First-principles data

Q: What does r²SCAN give for Cr in Im-3m?
A: The density of states within about 0.2 eV of the Fermi level is 0.602 states/eV per atom and the mean Fermi velocity is 5.606 10⁵ m/s.

Task: estimate the GGA-PBEsol result for δ1-MoN ((0001) biaxial strain, ε = +1.5%).
Answer: density of states within about 0.2 eV of the Fermi level 0.542 states/eV per atom, mean Fermi velocity 6.215 10⁵ m/s, energy relative to the unstrained cell 8.966 meV/atom and mean in-plane stress, positive in tension 9.554 GPa

Task: estimate the AM05 result for cubic SrRuO3 in Pm-3m (remark: not the ground state; doubtful).
Answer: density of states within about 0.2 eV of the Fermi level 0.557 states/eV per atom, spin polarisation near the Fermi level 7.99 % and largest spin moment on one atom 0.946 μB
In the lab, SrRuO3 (Pnma) shows an ordered moment of 1.4 μB (for Ru, neutron powder diffraction).

Task: estimate the vdW-DF-cx result for TiTaVSi6 in P2 (+1% [010] uniaxial strain).
Answer: density of states within about 0.2 eV of the Fermi level 0.301 states/eV per atom

Task: estimate the PBEsol+D3(BJ) result for ordered InTe0.5S0.5 in R-3m.
Answer: density of states within about 0.2 eV of the Fermi level 0.516 states/eV per atom and mean Fermi velocity 6.901 10⁵ m/s

Q: What does DFT-LDA give for TaNiSi in F-43m?
A: The density of states within about 0.2 eV of the Fermi level is 0.714 states/eV per atom and the mean Fermi velocity is 3.904 10⁵ m/s.

Q: What does GGA-PBEsol give for ordered NbAs0.25P0.75 in C2 (remark: doubtful)?
A: The density of states within about 0.2 eV of the Fermi level is 0.115 states/eV per atom.

Task: estimate the SCAN result for Mn2ReCSn in P4/mmm ((001) biaxial strain, ε = +1%).
Answer: density of states within about 0.2 eV of the Fermi level 0.594 states/eV per atom, spin polarisation near the Fermi level -67.46 % and largest spin moment on one atom 2.864 μB

Q: What does r²SCAN give for ordered Co2Ge0.5Si0.5 in P-6m2 (at 6 gigapascals)?
A: The density of states within about 0.2 eV of the Fermi level is 0.762 states/eV per atom.

Task: estimate the GGA-PBEsol result for B2 ScRu (at 6 gigapascals).
Answer: density of states within about 0.2 eV of the Fermi level 0.876 states/eV per atom, mean Fermi velocity 5.367 10⁵ m/s and melting point 2176 K
Experiment gives ScRu (CsCl type, Pm-3m) at ambient pressure a melting point of 2210 °C.

Task: estimate the LDA (VWN) result for Ta3W2Ru5 in P2/m.
Answer: density of states within about 0.2 eV of the Fermi level 0.636 states/eV per atom

Task: estimate the TPSS result for ordered WGe0.5Si1.5 in Cm.
Answer: density of states within about 0.2 eV of the Fermi level 0.102 states/eV per atom

Q: What does GGA-PBEsol give for HfZr3N4 in Cmmm?
A: The density of states within about 0.2 eV of the Fermi level is 0.331 states/eV per atom, the shear modulus (Hill average) is 161.6 GPa, the Young's modulus (Hill average) is 405.1 GPa, the Poisson's ratio (Hill average) is 0.254, the longitudinal speed of sound in a polycrystal is 7.366 km/s and the transverse speed of sound in a polycrystal is 4.232 km/s.

Q: What does GGA-PBEsol give for SnSi2Ge3 in P3m1 (+2.4% [1-100] uniaxial strain)?
A: The density of states within about 0.2 eV of the Fermi level is 0.050 states/eV per atom, the energy relative to the unstrained cell is 4.465 meV/atom and the uniaxial stress, positive in tension is 2.576 GPa.

Task: estimate the rev-vdW-DF2 result for TaNb2N3 in P-6m2 (remark: doubtful).
Answer: density of states within about 0.2 eV of the Fermi level 0.086 states/eV per atom

Q: What does r²SCAN+rVV10 give for IrAl2 in I4/mmm?
A: The density of states within about 0.2 eV of the Fermi level is 0.312 states/eV per atom and the mean Fermi velocity is 5.683 10⁵ m/s.

Task: estimate the DFT-LDA result for MoVS2Te2 in P3m1.
Answer: density of states within about 0.2 eV of the Fermi level 0.472 states/eV per atom, spin polarisation near the Fermi level -29.97 % and largest spin moment on one atom 0.444 μB

Task: estimate the GGA-PBE result for Co2Ni3Cu2 in R3m ((0001) biaxial strain, ε = -1%).
Answer: density of states within about 0.2 eV of the Fermi level 1.004 states/eV per atom, spin polarisation near the Fermi level -64.92 %, largest spin moment on one atom 1.765 μB, energy relative to the unstrained cell 2.835 meV/atom and mean in-plane stress, positive in tension -4.232 GPa

Q: What does GGA-PBEsol give for rhombohedral Bi in R-3m (+1.5% biaxial strain in the (0001) plane) (remark: doubtful: the k-mesh, or the interpolation on it, may be too coarse)?
A: The density of states within about 0.2 eV of the Fermi level is 0.047 states/eV per atom.

Q: What does GGA-PBEsol give for Co3Pd in C2/m?
A: The density of states within about 0.2 eV of the Fermi level is 1.008 states/eV per atom, the spin polarisation near the Fermi level is -72.26 % and the largest spin moment on one atom is 1.732 μB.

Task: estimate the TPSS result for beta-tin Si.
Answer: density of states within about 0.2 eV of the Fermi level 0.352 states/eV per atom and mean Fermi velocity 12.57 10⁵ m/s

Q: What does GGA-PBEsol give for hexagonal V2N (+1% [11-20] uniaxial strain)?
A: The density of states within about 0.2 eV of the Fermi level is 0.557 states/eV per atom, the energy relative to the unstrained cell is 1.161 meV/atom and the uniaxial stress, positive in tension is 3.675 GPa.

Task: estimate the r²SCAN result for W5Mo2 in Fmmm (+1.2% uniaxial strain along [010]).
Answer: density of states within about 0.2 eV of the Fermi level 0.466 states/eV per atom, energy relative to the unstrained cell 2.591 meV/atom and uniaxial stress, positive in tension 4.487 GPa

Task: estimate the revPBE result for TaVSiGe in Pmm2.
Answer: density of states within about 0.2 eV of the Fermi level 0.491 states/eV per atom

Task: estimate the rSCAN result for PtNiSi in F-43m (at 5 GPa).
Answer: density of states within about 0.2 eV of the Fermi level 0.551 states/eV per atom and mean Fermi velocity 7.349 10⁵ m/s

Task: estimate the LDA (VWN) result for AgIn in Fd-3m.
Answer: density of states within about 0.2 eV of the Fermi level 0.381 states/eV per atom and mean Fermi velocity 11.21 10⁵ m/s

Q: What does vdW-DF-cx give for SnCdSeTe in R3m?
A: The density of states within about 0.2 eV of the Fermi level is 0.142 states/eV per atom.

Task: estimate the GGA-PBE result for MnCoPd3Ni3 in P-4m2 (+3% biaxial strain in the (100) plane).
Answer: density of states within about 0.2 eV of the Fermi level 1.086 states/eV per atom, spin polarisation near the Fermi level -64.87 % and largest spin moment on one atom 3.565 μB

Task: estimate the GGA-PBE result for Cu3Co2Ni3 in P-4m2.
Answer: density of states within about 0.2 eV of the Fermi level 1.190 states/eV per atom, spin polarisation near the Fermi level -70.39 % and largest spin moment on one atom 1.607 μB

Q: What does DFT-LDA give for CuAl4 in R-3m?
A: The density of states within about 0.2 eV of the Fermi level is 0.365 states/eV per atom.

Task: estimate the GGA-PBE result for La2WMoN6 in Pmm2 (+2.4% uniaxial strain along [010], other dimensions held) (remark: doubtful).
Answer: density of states within about 0.2 eV of the Fermi level 0.082 states/eV per atom

Q: What does DFT-LDA give for BiVO4 in Cmmm (remark: doubtful)?
A: The density of states within about 0.2 eV of the Fermi level is 0.108 states/eV per atom.